Simulation summary

Compound & Space group & System & Method & Remark & Result & measured \\
\hline
Pb4Cd2S3Se3 & C2/m & neutral vacancy on the Cd sublattice, 36-atom cell & hybrid DFT (HSE06) & - & calculated largest spacing between adjacent energy levels near the Fermi level 0.766 eV; calculated ε(lowest unoccupied) − ε(highest occupied) 0.000 eV & - \\
Mg2Nb2O7 & P-1 & - & DD-RSH-CAM & - & calculated largest spacing between adjacent energy levels near the Fermi level 6.813 eV; calculated ε(lowest unoccupied) − ε(highest occupied) 6.813 eV & - \\
Hg2ZnS2Se & Cm & Te-for-S substitution (site 4 of 4), 1 in 12 & PBE0-1/3 & - & calculated largest spacing between adjacent energy levels near the Fermi level 1.922 eV; calculated ε(lowest unoccupied) − ε(highest occupied) 1.922 eV & - \\
Sr2CoNbO6 & Fm-3m & neutral Sr vacancy, 40-atom cell & hybrid DFT (HSE06) & - & calculated largest spacing between adjacent energy levels near the Fermi level 2.747 eV; calculated ε(lowest unoccupied) − ε(highest occupied) 0.000 eV; total magnetization of the cell 2 Bohr magnetons; maximum local spin moment 0.123 Bohr magnetons & - \\
Ti3Si5C8 & R3m & - & hybrid DFT (HSE06) & - & calculated largest spacing between adjacent energy levels near the Fermi level 1.573 eV; calculated ε(lowest unoccupied) − ε(highest occupied) 1.573 eV & - \\
GaSe & P-6m2 & Mg substituting for Se (site 2 of 2), 1 in 16 & hybrid DFT (HSE06) & - & calculated largest spacing between adjacent energy levels near the Fermi level 0.350 eV; calculated ε(lowest unoccupied) − ε(highest occupied) 0.000 eV & undoped GaSe (P-6m2): band gap = 2.03 eV (300 K, quoted from Bube 1960) \\
GaAl3Sb4 & Pm & - & BLYP & - & calculated largest spacing between adjacent energy levels near the Fermi level 0.569 eV; calculated ε(lowest unoccupied) − ε(highest occupied) 0.569 eV & - \\
CsY2F7 & Cmmm & - & r2SCAN+D3(BJ) & - & calculated largest spacing between adjacent energy levels near the Fermi level 7.566 eV; calculated ε(lowest unoccupied) − ε(highest occupied) 7.566 eV & - \\
YSc4In2N7 & C2/m & - & DFT (r2SCAN) & - & calculated largest spacing between adjacent energy levels near the Fermi level 1.278 eV; calculated ε(lowest unoccupied) − ε(highest occupied) 1.278 eV & - \\
K2CdSn & Cmcm & - & PBE0-1/3 & - & calculated largest spacing between adjacent energy levels near the Fermi level 1.164 eV; calculated ε(lowest unoccupied) − ε(highest occupied) 1.164 eV & - \\
Cd3Sn3WO12 & R3 & neutral antisite Cd on the Sn sublattice, 38-atom cell & DSH & doubtful: a hybrid seldom loses a moment, so this one has probably kept a false state from its start & calculated largest spacing between adjacent energy levels near the Fermi level 1.242 eV; calculated ε(lowest unoccupied) − ε(highest occupied) 1.242 eV; total magnetization of the cell 0.000 Bohr magnetons; maximum local spin moment 0.622 Bohr magnetons & - \\
Al3P2As & Cmc21 & Cd-for-Al substitution (site 2 of 3), 1 in 36 & DFT-PBEsol & - & calculated largest spacing between adjacent energy levels near the Fermi level 1.535 eV; calculated ε(lowest unoccupied) − ε(highest occupied) 0.000 eV & - \\